Calculated properties

We ran HSE06 on BiNbO4 in C2/c and found that its calculated minimum vertical band gap is 3.836 eV and its median photon energy hν for optical transitions is 7.549 eV. In the lab, BiNbO4 (P-1) shows an optical gap of 3.36 eV (at an unstated temperature, by diffuse reflectance, on a polycrystal).
When Y3NbO7 in Cmcm (+2.4% biaxial strain in the (001) plane) is calculated with PBE0, the calculated minimum vertical band gap is 5.395 eV.